1. ordered SnS0.5Se0.5Te (C2, monoclinic), C2 chemical order, 100% hetero-pairs: DFT (PBEsol) lattice constant a 12.88 Å, lattice constant b 6.273 Å, lattice constant c 4.871 Å, density 5.398 g/cm³, mean distance to the nearest neighbour 2.603 Å
2. K2Na2PoSe (P4/nmm, tetragonal): DFT-LDA elastic Debye temperature 186.0 K
3. inverse Heusler AlCoMn2: PBEsol+SOC (remark: doubtful) largest spin moment on one atom 2.418 μB, largest orbital moment on one atom, in size 0.034 μB
4. L12 TiPd3 (Pm-3m), -3.6% uniaxial strain along [111]: DFT-LDA volume 13.9 Å³/atom; vs expt.: unstrained TiPd3 (Pm-3m): volume = 13.94 Å³/atom (diffraction)
5. MgO5PdSr2 (Immm, orthorhombic): r2SCAN meta-GGA formation energy -1.84 eV/atom
6. C2Nb4Pb (R-3m, rhombohedral), lattice fixed to that of Nb4GaC2: r2SCAN meta-GGA density of states within about 0.2 eV of the Fermi level 0.588 states/eV per atom
7. CaSn3 (Pm-3m, cubic): r2SCAN meta-GGA (remark: doubtful) density of states within about 0.2 eV of the Fermi level 0.309 states/eV per atom, mean Fermi velocity 5.523 10⁵ m/s
8. C4H3P3 (Pc): r²SCAN+D4 volume 15.6 Å³/atom